Formula, Symmetry, Case, measured, Method, Calculated band gap [eV]
chalcopyrite CuAlSe2, I-42d, +0.75% uniaxial strain along [110], unstrained CuAlSe2 (I-42d): band gap = 2.7 eV, LDA, 1.00
Cs2AsCl5, I4mm, -, -, r²SCAN, 3.48
Ba2Ga3Al, Cm, -, -, PBEsol, 0.00
tetragonal Bi₂OS₂, P4/nmm, +3% biaxial strain in the (001) plane, "Bi2OS2 (P4/nmm): optical gap = 0.99 eV (from a Tauc plot that assumes a direct transition, at an unstated temperature, by diffuse reflectance, on a powder)", mBEEF, 1.09
Ra4Sr2Se3S3, C2, -, -, optB88-vdW, 2.19
FrLuS2, P63/mmc, -, -, HSE06, 3.01
trigonal S₄Sn₂Te₂Zr, P3m1, -, -, vdW-DF3-opt2, 0.00
tetragonal MgTe₅Zn₄, I4̄, -, -, B3PW91, 2.65